Calculated properties

PBEsol+D3(BJ) predicts that rhombohedral MgZn6O7 in #160 ((0001)-plane biaxial strain: +3%, cell clamped out of plane) has a hole effective mass (harmonic mean over directions) of 0.527 m_0.

GGA-PBEsol gives rhombohedral ZrSiC2 in #160 (at a pressure of 5 GPa) an atomic volume of 12.8 Å³ per atom.

PBE0@PBE predicts that monoclinic ordered W0.5Mo0.5SSe in #8 (+1.5% biaxial strain parallel to (100)) has a theoretical bandgap of 1.86 eV. Experiment gives W0.5Mo0.5SSe (alloy, P63/mmc) an optical gap of 1.74 eV (nanostructure, UV-Vis absorbance).

HSE predicts that trigonal B2AlAs3 in #156 has a theoretical min. direct gap of 0.835 eV.

SevenNet-0 (machine-learned potential) predicts that trigonal Ag2H in #164 has a min. optical phonon freq. at Γ (imag. as negative) of -475.8 cm-1.

GGA-PBE predicts that rhombohedral germanium monoselenide has an arithmetic mean of the Voigt and Reuss shear moduli of 24.30 GPa, an E_Hill of 59.33 GPa, an elastic constant C11 of 96.01 GPa, an elastic constant C12 of 24.01 GPa and an elastic constant C13 of 21.44 GPa.

r²SCAN predicts that D022 TaGa3 (at a pressure of 3 GPa) has an average DOS within approximately ±0.2 eV of the Fermi level of 0.144 states/eV per atom.

GGA-PBE predicts that T1-phase NaNbO3 in Cmcm has an energy per atom referenced to the R3c structure of 11.19 meV/atom.

SevenNet-0 (machine-learned potential) predicts that orthorhombic Ir2NiRuAl4 in #65 has a bulk modulus B of 201 GPa.

GGA-PBE gives rhombohedral ordered Al0.4Ga0.6As in #160 an atomic volume of 23.7 Å³ per atom.

GGA-PBE gives hexagonal ordered Sc0.25Ga0.75N in #187 (at a pressure of 1.5 GPa) an atomic volume of 11.8 Å³ per atom.

GGA-PBEsol gives tetragonal ordered Ga0.25Al0.75N in #115 (-1.2% biaxial strain parallel to (110)) (remark: doubtful) a hole effective mass (harmonic mean over directions) of 0.680 m_0.

GW (G₀W₀@PBE) gives tetragonal PTO a theoretical bandgap of 3.79 eV.

PET-MAD-S 1.6 (machine-learned potential) gives tetragonal cadmium indium selenide (CdIn2Se4) in #119 an atomic volume of 25.2 Å³ per atom.

GGA-PBE predicts that monoclinic ordered Cd0.25Zn0.75O in #6 (-3% biaxial strain parallel to (001)) (remark: doubtful: the gap is so narrow that the bands may be inverted) has an electron effective mass of 0.08 m_0.

GGA-PBEsol predicts that rhombohedral KLi6BiO6 in #166 (uniaxial strain ε = +1% along [1-100]) has an electron effective mass of 0.49 m_0.